| compound | symmetry | case | functional | remark | result | lab value |
|---|---|---|---|---|---|---|
| CrIr3 | Pm-3m | - | DFT-PBEsol | - | density of states within about 0.4 eV of the Fermi energy 0.757 states/eV per atom; spin polarization ratio near the Fermi energy 36.41 %; G_Hill 240.2 GPa; VRH Young's modulus 585.9 GPa; C11 591.9 GPa; C12 226.1 GPa | - |
| (100)-oriented Ge2Mg3 surface | P4_32_12 | 10.6 Å film | DFT-PBEsol | - | E_vac − EF 3.83 eV | - |
| Fe4ScSi2 | P4_2/mnm | - | DFT-PBEsol | - | lattice parameter a 6.794 Å; lattice constant c 3.704 Å | a = 6.947, c = 3.796 Å (ZrFe4Si2 type, X-ray diffraction) |
| BaSnO3 (barium stannate) | R-3 | (11-20) surface, 8.5 Å film | DFT-HSE06 | - | E_vac − E_VBM 6.39 eV | BaSnO3 (Pm-3m): ionisation energy 7.01 eV |
| (11-20)-oriented CoMo2Ni2Si4 surface | P-3m1 | 7.5 Å film | DFT-PBEsol | - | density of states within about 0.2 eV of the Fermi energy 0.932 states/eV per atom | - |
| AsBaSb | P2_1/m | - | SG4 | - | density of states within about 0.4 eV of the Fermi energy 0.346 states/eV per atom | - |
| LaPdAg2In4 | R-3m | - | DFT-r2SCAN | - | density of states within about 0.4 eV of the Fermi energy 0.404 states/eV per atom | - |
| Co5Ge4HfPd | Amm2 | - | PET-OMat-S (machine-learned potential) | - | G_Hill 67.28 GPa; VRH Young's modulus 178.0 GPa; maximum zone-centre vibrational frequency of the computational cell 323.7 cm⁻¹; energy relative to the composition-weighted average of Co6HfGe4 and Pd6HfGe4 in their P-6m2 forms 22.35 meV/atom; isotropic Poisson ratio (VRH) 0.323; longitudinal sound velocity vl (polycrystalline) 5.151 km s⁻¹ | - |
| Ir4NiW5 | P4/mmm | - | DFT-PBEsol | - | C33 543.1 GPa; C44 232.6 GPa; isotropic Poisson ratio (VRH) 0.272; longitudinal sound velocity vl (polycrystalline) 5.426 km s⁻¹; polycrystalline shear wave velocity 3.039 km s⁻¹; elastic Debye temperature θD 414.1 K | - |
| Pt12Pd3Ga | P4/mmm | neutral Pd vacancy (site 1 of 2), 32-atom cell, from the pure elements | PET-MAD-S 1.6 (machine-learned potential) | - | E_form 0.83 eV | - |
| Lu2Si2O7 | C2/m | Rh substituting for Lu, 1 in 6 | DFT-HSE06 | - | lattice parameter a 6.692 Å; cell parameter along the b axis 8.742 Å; lattice constant c 4.701 Å; mean dopant–neighbour distance over the 6 closest atoms 2.067 Å; relative change in mean atomic volume -3.002 % | - |
| ordered Ta8Al0.5Ga0.5 | C2/m | - | BEEF-vdW | doubtful: it includes the strain energy of another functional's geometry | E_f -0.02 eV atom⁻¹ | - |
| AsNi2 | Fm-3m | - | MACE-MPA-0 (machine-learned potential) | - | G_Hill 34.99 GPa; VRH Young's modulus 97.53 GPa; C11 175.8 GPa; C12 141.7 GPa; C44 56.28 GPa; isotropic Poisson ratio (VRH) 0.394 | - |
| HfRh6Sb | P4/mmm | substitutional Ag on the Rh site (site 2 of 2), 1 in 24 | DFT-r2SCAN | - | substitution energy E_sub 1.08 eV | - |
| AgAuLa4Li2O4Se4 | I-42m | - | DFT-PBEsol | - | hole effective mass (harmonic mean over directions) 0.482 m0; energy relative to the composition-weighted average of LiLa2AgO2Se2 and LiLa2AuO2Se2 in their P-4m2 forms -0.199 meV/atom | - |
| InNa3O8P2 | C2/m | - | DFT-HSE06 | - | theoretical largest Eg near the Fermi energy 5.366 eV; theoretical energy gap between occupied and unoccupied states 5.366 eV | - |
| Ir5P2Y2 | P4/mmm | neutral P vacancy, 36-atom cell, from the pure elements | PET-OMat-S (machine-learned potential) | - | E_form 3.27 eV | - |
| AuSn | Pm-3m | - | DFT-r2SCAN | - | mean atomic volume 21.8 Å³/atom | AuSn (P63/mmc): volume 22.35 Å³/atom (diffraction) |
| KTe (dipotassium ditelluride) | P6_3/mmc | (11-20) surface, 13.9 Å film | N12 | - | electron affinity 2.75 eV | - |
| ordered Zr0.75Ti0.25Se2 | R-3m | - | OFR2 | doubtful: it includes the strain energy of another functional's geometry | E_f -1.39 eV atom⁻¹ | - |
| (110)-oriented AuFePd2 surface | P4/mmm | 7.8 Å film | DFT-HSE06 | doubtful: the run may have ended in a false, metastable or unconverged electronic or spin state | maximum site-projected spin moment 3.755 μ_B | - |
| AgGaSc | P31m | - | DFT (LDA) | - | density of states within about 0.4 eV of the Fermi energy 0.519 states/eV per atom | - |
| Mg4MnNi7 | Cmm2 | close pair | DFT-r2SCAN | - | shortest Mn–Mn distance 2.554 Å | - |
| (100)-oriented GaIr2SiY surface | P4/nmm | 6.1 Å film | HSE12s | - | E_vac − EF 4.29 eV | - |